moissanite-6H (SiC), +1.8% shear strain between [11-20] and [0001]; SevenNet-l3i5 (machine-learned potential); E_strain: 1.136 meV atom⁻¹; shear stress: 1.925 GPa
rhombohedral PbSiBi2 [R3m, rhombohedral]; PET-MAD-S 1.6 (machine-learned potential); V/N: 30.8 A^3/atom
Heusler Rh2CuSn [Fm-3m]; r²SCAN; average DOS within approximately ±0.2 eV of the Fermi level: 0.374 states/eV per atom; average Fermi velocity: 5.487 10⁵ m/s
rhombohedral CaZnSn2O6 [R3, rhombohedral]; rigid-ion Morse (force field) (remark: without LO-TO splitting); ω_max(Γ): 744 1/cm
W2Mo2SSe7 [Cm], +1.5% biaxial strain in the (100) plane; GFN1-xTB (tight binding); average electron effective mass: 0.99 m₀
MgGa2S2Se2 [C2]; SevenNet-l3i5 (machine-learned potential); bulk modulus: 35 GPa
A15 V3Ge [Pm-3n]; r²SCAN; lowest Γ-point phonon frequency excluding acoustic modes (imaginary reported as negative): 144.6 1/cm
tetragonal CuO [P4_2/mmc, tetragonal], +1.5% biaxial strain in the (001) plane, other dimensions held; PET-OMAD-S (machine-learned potential) (remark: without LO-TO splitting); ω_max(Γ): 513 1/cm; vs measured: unstrained CuO (monoclinic tenorite, C2/c): highest zone-centre phonon = 633.5 cm⁻¹ (powder, in situ Raman)
cubic Hf2SiN4 [Fd-3m, cubic], +3% biaxial strain in the (111) plane; SCAN; calculated VBM–CBM gap: 0.00 eV
CrB [Cmcm], +2% uniaxial strain along [010]; GGA-PBEsol; V/N: 8.2 A^3/atom; vs measured: unstrained CrB (Cmcm): volume = 8.55 Å³/atom (diffraction)
Co3PdGeSi3 [Pm]; MACE-MPA-0 (machine-learned potential); Hill shear modulus: 73.28 GPa; polycrystalline Young's modulus (Hill): 191.4 GPa; VRH Poisson's ratio: 0.306; isotropic aggregate VP: 6.057 km/s; aggregate shear-wave velocity VS: 3.203 km/s; elastic Debye temperature θD: 455.8 K
tetragonal Hf2Ge2SeS [P4mm, tetragonal]; GGA-PBE (remark: doubtful); average DOS within approximately ±0.2 eV of the Fermi level: 0.118 states/eV per atom
InAuP2 [P-4m2]; PET-MAD-S 1.6 (machine-learned potential) (remark: doubtful: it relaxed to a cell whose proportions differ from the given one's by over 8%; without LO-TO splitting); ω_max(Γ): 329 1/cm
rhombohedral ScBiO3 [R3c, rhombohedral]; r²SCAN; cell parameter a: 5.759 Å; cell length c: 14.42 Å; density: 7.264 g/cm³; average nearest-neighbor distance: 2.107 Å
rhombohedral Ge2SSe [R-3m, rhombohedral]; GGA-PBE; V/N: 21.3 A^3/atom
orthorhombic HfTiV2O8 [Cmm2, orthorhombic], +1.2% uniaxial strain along [100]; GGA-PBE; average DOS within approximately ±0.4 eV of the Fermi level: 0.367 states/eV per atom; maximum spin magnetic moment on a single atom: 1.154 μB; E_strain: 1.545 meV atom⁻¹; σ (uniaxial, tension positive): 3.842 GPa